{"formula": "LaCd2SnGe", "sg": "I4mm", "case": "on the lattice of LaAg2SnGe", "xc": "r²SCAN+SOC", "D(E) averaged from about 0.2 eV below to about 0.2 eV above EF [states/eV per atom]": 0.398}
{"formula": "cubic TiTaMoIr", "sg": "#216", "xc": "r2SCAN meta-GGA", "D(E) averaged from about 0.2 eV below to about 0.2 eV above EF [states/eV per atom]": 0.249, "Fermi-surface average of vF [10⁵ m/s]": 4.768, "isotropically averaged Drude plasma energy [eV]": 3.780, "product of resistivity and electron mean free path, averaged over directions [10⁻¹⁶ Ω m²]": 21.23}
{"formula": "GaAlB2N4", "sg": "Amm2", "case": "-0.8% biaxial strain in the (001) plane", "xc": "DFT (PBEsol)", "min. optical phonon freq. at Γ (imag. as negative) [cm-1]": 194.9, "lattice thermal conductivity at 300 K, averaged over x, y and z [W m-1 K-1]": 88.31, "average lattice thermal conductivity of the isotopically pure crystal at 300 K [W m-1 K-1]": 94.63}
{"formula": "stannite copper manganese tin selenide", "sg": "#121", "case": "+1% (001) biaxial strain", "xc": "optB88-vdW", "D(E) averaged from about 0.2 eV below to about 0.2 eV above EF [states/eV per atom]": 0.140, "spin polarisation in the vicinity of the Fermi level [%]": 16.81, "largest atomic spin magnetic moment [Bohr magnetons]": 4.120}
{"formula": "rhombohedral V3Mo3Au2", "sg": "#155", "case": "at the lattice parameters of V3Mo3Ni2", "xc": "DFT-LDA", "D(E) averaged from about 0.2 eV below to about 0.2 eV above EF [states/eV per atom]": 1.256}
{"formula": "CsKNaSb", "sg": "P-3m1", "case": "-3% uniaxial strain along [11-20]", "xc": "r2SCAN meta-GGA", "cell volume per atom [Å^3/atom]": 41.2}
{"formula": "ZrTiGe2O8", "sg": "Immm", "xc": "PET-OMAD-S (machine-learned potential)", "VRH shear modulus G [GPa]": 106.4, "Hill Young's modulus EH [GPa]": 273.7, "Poisson's ratio (Hill)": 0.286, "longitudinal wave velocity of the polycrystalline aggregate [km s⁻¹]": 8.086, "aggregate shear-wave velocity VS [km s⁻¹]": 4.426, "Debye characteristic temperature from elastic data [K]": 670.9}
{"formula": "rhombohedral Na2Li2BaP2", "sg": "#166", "xc": "r2SCAN meta-GGA", "CBM effective mass [mₑ]": 0.42}
{"formula": "monoclinic AgInTe2O8", "sg": "#12", "xc": "r2SCAN meta-GGA", "calculated minimum direct band gap [eV]": 0.474}
{"formula": "tetragonal NaBaP", "sg": "#129", "xc": "r2SCAN meta-GGA", "mh* (harmonic average over directions) [mₑ]": 0.419}
{"formula": "orthorhombic CuC4N3", "sg": "#46", "case": "at the lattice parameters of AgC4N3", "xc": "HSE06+D3", "calculated minimum direct band gap [eV]": 4.499}
{"formula": "orthorhombic WMoSi", "sg": "#59", "xc": "optB88-vdW", "formation enthalpy [eV atom⁻¹]": -0.14}
{"formula": "tetragonal Cd2AgAlTe4", "sg": "#121", "case": "at the lattice parameters of Mg2AgAlTe4", "xc": "r2SCAN meta-GGA", "⟨dNN⟩ [angstrom]": 2.688, "average nearest-neighbor distance at the 4-coordinate Cd site [angstrom]": 2.813}
{"formula": "monoclinic HfSn2GeO8", "sg": "#10", "xc": "HSE06 hybrid DFT", "calculated minimum direct band gap [eV]": 3.481}
{"formula": "tetragonal HfCoGe2", "sg": "#129", "xc": "DFT-LDA", "D(E) averaged from about 0.2 eV below to about 0.2 eV above EF [states/eV per atom]": 0.533}
{"formula": "tetragonal SnGe3C6", "sg": "#119", "xc": "DFT (PBEsol)", "formation enthalpy [eV atom⁻¹]": 0.88}
{"formula": "orthorhombic InSn", "sg": "#70", "xc": "HISS", "D(E) averaged from about 0.4 eV below to about 0.4 eV above EF [states/eV per atom]": 0.423}
{"formula": "tetragonal niobium arsenide (NbAs)", "sg": "#109", "xc": "DFT-LDA", "cell volume per atom [Å^3/atom]": 16.8, "measured": "volume = 17.39 Å³/atom (diffraction)"}
{"formula": "orthorhombic Mg2OS", "sg": "#59", "case": "4 GPa", "xc": "PET-OMat-S (machine-learned potential)", "lattice thermal conductivity at 300 K, averaged over x, y and z [W m-1 K-1]": 10.37, "average lattice thermal conductivity of the isotopically pure crystal at 300 K [W m-1 K-1]": 10.73}
{"formula": "hexagonal Y3AuNiCuAl3", "sg": "#174", "xc": "DFT (PBEsol)", "bulk modulus B0 [GPa]": 97}
{"formula": "monoclinic gold(III) phosphate (AuPO4)", "sg": "#15", "xc": "DFT (PBEsol)", "VRH shear modulus G [GPa]": 16.47, "Hill Young's modulus EH [GPa]": 41.66, "Poisson's ratio (Hill)": 0.265, "longitudinal wave velocity of the polycrystalline aggregate [km s⁻¹]": 3.035, "aggregate shear-wave velocity VS [km s⁻¹]": 1.716}
{"formula": "hexagonal Ta4ZrVN6", "sg": "#174", "xc": "DFT (PBEsol)", "cell volume per atom [Å^3/atom]": 11.1}
{"formula": "rhombohedral TaNb2Au6", "sg": "#166", "case": "4 GPa", "xc": "r2SCAN meta-GGA", "remark": "without LO-TO splitting", "highest Γ-point phonon frequency [cm-1]": 192}
{"formula": "tetragonal ScGaAlN3", "sg": "#107", "xc": "PET-OMat-S (machine-learned potential)", "min. optical phonon freq. at Γ (imag. as negative) [cm-1]": 101.7}